DFT results

Formula  Space group  Case  Method  Remark  Volume [Å³ per atom]  measured
CuAu-ordered AlGaN2  -  1 + 1 superlattice  GGA-PBEsol  -  11  -
orthorhombic Si2SnGe  Pmm2  2 + 2 superlattice  GGA-PBEsol  -  24  -
orthorhombic Fe4NiPtB6  Amm2  1 + 1 superlattice  MACE-MPA-0 (machine-learned potential)  doubtful: it relaxed to a cell whose proportions differ from the given one's by over 8%  8  -
trigonal HgGeN2  P3m1  -  MACE-MPA-0 (machine-learned potential)  -  14  -
cubic NaLiZn3Te4  F-43m  2 + 2 superlattice  PET-OMAD-S (machine-learned potential)  -  28  -
NaCl-type silver monochloride  -  -  GGA-PBE  -  22  volume 21.33 Å³/atom (diffraction)
Nb2AsP  Cm  -  GGA-PBE  -  17  -
tetragonal CoAgCu2  I4/mmm  -  GGA-PBEsol  not the ground state  13  -
orthorhombic In4N2SbAs  Pmm2  1 + 1 superlattice  GGA-PBEsol  -  22  -
orthorhombic HfTiGe2  Amm2  -  GGA-PBE  -  18  -
rhombohedral CdZnTeSe  R3m  -  SevenNet-l3i5+D3(BJ) (machine-learned potential)  -  28  -
orthorhombic HfVSiGe  Pmm2  -  GGA-PBEsol  -  16  -